Simulation summary

[r²SCAN+rVV10] orthorhombic SnPtS (Pca2_1, no. 29): ΔEf = -0.68 eV/atom
[r2SCAN meta-GGA] hexagonal CoFe3Ta2 (P6_3/mmc, no. 194): imaginary part of the interband dielectric function averaged over 800–2500 nm = 48.4, mean absorption cross section per unit volume of a small sphere in water at wavelengths from 700 to 1350 nm = 4.0 μm² per μm³, mean absorption cross section per unit volume of a small sphere in water at wavelengths from 400 to 700 nm = 11.2 μm² per μm³
[strained cells' levels (r²SCAN, without spin-orbit coupling)] galena (PbS), temperature: 300, bands: hse06, carriers: holes, doping: 19: hole deformation potential Ξh = 3.3 eV
[r²SCAN+rVV10] triclinic Bi3Ga8Sb5 (P1, no. 1): bulk elastic modulus = 51 GPa
[r2SCAN meta-GGA] tetragonal Mn3Cr2As3 (I4/mmm, no. 139): magnetization M = 0.56 Bohr magnetons per atom
[r²SCAN with the gap of HSE06, with independent particles] trigonal Ni2CoHf2MgSb3 (P3m1, no. 156): Im(ñ) of the film at 365 nm = 2.43, film n at 365 nm = 3.90
[r2SCAN meta-GGA] tetragonal Ir2OsTi (110) surface (P4/mmm, no. 123): work function Φ = 4.52 eV
[r²SCAN+rVV10] cubic Sn2CuS4 (Fd-3m, no. 227): calculated energy gap = 0.00 eV
[DFT (PBEsol)] tetragonal SnAu3Mg6 (P4/mmm, no. 123): G-modulus = 17 GPa, modulus of elasticity in tension = 45 GPa
[r²SCAN+rVV10] cubic CdPb3S4 (Pm-3m, no. 221): magnetization M = 0.00 Bohr magnetons per atom
[DFT (PBEsol)] monoclinic Sc12C5S7 (C2/m, no. 12): ρ(300 K) = 23.0 micro-ohm cm
[r2SCAN meta-GGA] hexagonal Na3HTe (P6_3/mmc, no. 194): largest eigenvalue of κ_lat (r2SCAN, phonon BTE, T = 300 K) = 1.66 W/(m K)
[r²SCAN, without spin-orbit coupling, over all directions] tetragonal ordered Mg0.2Zn0.8O (I4/m, no. 87): me* = 0.26 m_0
[r2SCAN meta-GGA] monoclinic Ca4BaGe2N6 (C2/m, no. 12): calculated energy gap = 2.58 eV
[r2SCAN meta-GGA] rhombohedral ZrHf2B4N (01-15) surface (R-3m, no. 166): work function Φ = 3.48 eV
[r2SCAN meta-GGA] rhombohedral Ca2BN2Cl (0001) surface (R-3m, no. 166): ionization potential (IP) = 6.07 eV
[DD-r²SCANH with spin-orbit coupling] Zn3Al2Si7Se4 (P-4m2): DD-r2SCANH minimum direct gap minus fundamental gap = 0.00 eV
[r²SCAN+rVV10, from the optical spectrum] trigonal HfSc2Se6 (P-31m, no. 162): ħω_p (Drude) = 3.38 eV
[r²SCAN+U] tetragonal CrLu2SbO7 (P4_122, no. 91): G-modulus = 112 GPa, modulus of elasticity in tension = 281 GPa
[r2SCAN meta-GGA] Cu3Mg2TaO6 (C2/m), (100) surface: γ_surf = 0.95 J/m2
[HSE06 hybrid DFT] orthorhombic CuBS2 (Pca2_1, no. 29): calculated energy gap = 3.10 eV [expt.: CuBS2 (I-42d): band gap 3.61 eV (powder, UV-Vis diffuse reflectance)]
[r2SCAN meta-GGA] rhombohedral Zr10Al3N16 (R-3m, no. 166): mean atomic volume = 12.4 Å3/atom
[HSE06 hybrid DFT] tetragonal ordered AgIn0.5Al0.5Te2 (I-4, no. 82): calculated Eg^dir = 1.48 eV
[BSE on r²SCAN] triclinic C3H5NS2 (P-1, no. 2): X-ray linear dichroism (XLD) at the nitrogen K edge = 7.63 Mb, energy of the first N K-edge peak below the conduction band minimum (BSE) = 3.2 eV
[r2SCAN meta-GGA] orthorhombic Sn4ZnPr2 (Pnma, no. 62): density = 7.32 g/cm3, decomposition energy (negative if stable) = 12 meV atom⁻¹, D(EF) = 0.34 per eV per atom
[HSE06+D3] orthorhombic Ca2TeI2 (Immm, no. 71): magnetization M = 0.00 Bohr magnetons per atom
[r2SCAN meta-GGA] cubic Al8Fe17Ta7 (Fm-3m, no. 225): density = 10.14 g/cm3, decomposition energy (negative if stable) = 47 meV atom⁻¹, energy of cohesion = 5.35 eV/atom, D(EF) = 0.28 per eV per atom
[r2SCAN meta-GGA] tetragonal Sn2Au2Sr (I4/mmm, no. 139): magnetization M = 0.00 Bohr magnetons per atom
[r²SCAN+U] cubic TaCu3O4 (I23, no. 197): bulk elastic modulus = 80 GPa
[r2SCAN meta-GGA] CrTc2C2 (P63/mmc), (20-23) surface, no spin: γ_surf = 3.35 J/m2
[r2SCAN meta-GGA] hexagonal CrP (P-6m2, no. 187): mean atomic volume = 12.1 Å3/atom [expt.: CrP (Pnma): volume 12.47 Å³/atom (diffraction)]
[r2SCAN meta-GGA] monoclinic ZrSi2O6 (C2/c, no. 15): εs = 7.4